Computed values

| formula | space group | system | experiment | theory | remark | result |
|---|---|---|---|---|---|---|
| Ba₂V₂O₇ (barium vanadium oxide) | #63 | - | - | PBE+U | - | volume 13.5 Å^3/atom |
| monoclinic Nb₆C₅ | - | -2.4% [100] uniaxial strain | unstrained Nb6C5 (C2/m): volume 12.00 Å³/atom (diffraction) | PET-OMat-S (machine-learned potential) | - | volume 12.3 Å^3/atom |
| PdPtSi (palladium platinum silicide) | #189 | - | - | DFT (PBEsol) | - | D(E) averaged from about 0.2 eV below to about 0.2 eV above E_F 0.173 states/eV per atom |
| BaMgGe | P4/nmm | - | - | DFT (LDA) | doubtful: it includes the strain energy of another functional's geometry | E_f -0.57 eV/atom |
| InHF₂ | #123 | ε_biax = -2.4% in the (001) plane | - | DFT (PBEsol) | - | reciprocal of the direction-averaged inverse hole effective mass 0.555 m_0; strain energy 15.86 meV per atom; half-trace of the in-plane stress tensor (compression negative) -6.811 GPa |
| SnSi₂ (tin silicide) | #119 | ε_biax = +1.6% in the (110) plane | - | DFT (LDA) | without LO-TO splitting | ω_max(Γ) 442 cm-1 |
| BiSe₂ (bismuth selenide) | #205 | - | - | SCAN | - | theoretical bandgap 0.00 eV |
| HfZr₂TiO₈ (hafnium zirconium titanium oxide) | #35 | ε_biax = +2.4% in the (001) plane | - | DFT (r2SCAN) | - | theoretical bandgap 2.93 eV |